Simulation summary

* Au2 Co1 Cu1 [C2/m], biaxially strained by +2% in the (100) plane: SevenNet-0 (machine-learned potential) volume per atom 15 Å3/atom
* NaNbO3 [Amm2]: r2SCAN volume per atom 12 Å3/atom; vs expt.: NaNbO3 (Pbcm): volume = 11.88 Å³/atom (diffraction)
* Hf1 O6 Si2 [C222]: PBE volume per atom 17 Å3/atom
* O6 Sn1 Sr2 Ti1 [I4/m], uniaxial strain ∥ [001]: -0.8%: CHGNet 0.3.0+D3(BJ) (machine-learned potential) volume per atom 13 Å3/atom
* O8 Ti3 W1 [P2/m], at 5 GPa: PET-MAD-S 1.6 (machine-learned potential) volume per atom 10 Å3/atom
* Ir1 Nb1 O8 V2 [C2/m]: vdW-DF-C09 volume per atom 10 Å3/atom
* Co1 Pt2 Si4 Ti1 [Pm]: MACE-MPA-0 (machine-learned potential) volume per atom 14 Å3/atom
* cubic barium titanium oxide: SevenNet-0 (machine-learned potential) volume per atom 13 Å3/atom; vs expt.: volume = 13.14 Å³/atom (298 K, diffraction)
* Nb1 Pt2 Zr1 [Amm2]: r2SCAN volume per atom 18 Å3/atom
* MnS [R-3m], -0.75% biaxial strain in the (0001) plane: PET-OMat-S (machine-learned potential) volume per atom 15 Å3/atom; vs expt.: unstrained MnS (F-43m): volume = 21.95 Å³/atom (diffraction)
* Al1 Ga2 In1 P4 [Pm]: LDA volume per atom 21 Å3/atom
* HfNb3Si4 [Pm]: LDA volume per atom 15 Å3/atom
* W3MoTe8 [P-6m2]: r2SCAN+rVV10 volume per atom 26 Å3/atom
* Pd1 Pt1 Si2 [Pmn21], uniaxial strain ∥ [100]: -1.5%: PBE volume per atom 15 Å3/atom
* Al1 N4 Sc2 Y1 [Cmme]: PET-OMAD-S+D3(BJ) (machine-learned potential) volume per atom 11 Å3/atom
* GaAl4P4As [R3m], at 2 GPa: PBEsol volume per atom 20 Å3/atom
* ordered Ge0.7Si0.3 [R3m]: PBEsol volume per atom 22 Å3/atom
* Au1 Cu1 Sn2 [R3]: r2SCAN volume per atom 21 Å3/atom
* W2Mo [I4/mmm]: PET-OMat-S (machine-learned potential) volume per atom 16 Å3/atom
* TiZr5N6 [P-6m2]: r2SCAN volume per atom 12 Å3/atom
* ordered ZnS0.8Te0.2 [I-4m2], biaxially strained by +1.5% in the (001) plane: PBEsol volume per atom 21 Å3/atom
* Ge13Si [R3m], +3% biaxial strain in the (10-10) plane: SevenNet-l3i5 (machine-learned potential) volume per atom 24 Å3/atom
* Ba1 O6 Sr1 Zr2 [P4/mmm]: MACE-MPA-0+D3(BJ) (machine-learned potential) volume per atom 15 Å3/atom
* CuZnSn2O6 [R3]: MACE-MPA-0 (machine-learned potential) volume per atom 12 Å3/atom
* Co1 Ir1 [P63/mmc], biaxially strained by +1.2% in the (0001) plane: PBE (remark: not the ground state) volume per atom 13 Å3/atom
* Cr4 Mn3 O12 Y1 [Im-3]: PBE+U volume per atom 10 Å3/atom
* As4 Fe4 Rb1 Sm1 [P4/mmm]: PBE volume per atom 19 Å3/atom
* N2 Ta1 V1 [P-6], uniaxial strain ∥ [0001]: +0.75%: PBE volume per atom 11 Å3/atom
* ordered GaSe0.25S0.75 [Pm]: PBEsol volume per atom 23 Å3/atom
* ordered Hf0.25Zr0.75Se2 [P-43m], at 0.5 GPa: MACE-MPA-0 (machine-learned potential) volume per atom 24 Å3/atom
* Mo1 O9 Se2 [Cmmm], at 9 GPa: PBEsol volume per atom 12 Å3/atom
* Mn1 Nb1 Si2 [P21]: MACE-MPA-0 (machine-learned potential) volume per atom 14 Å3/atom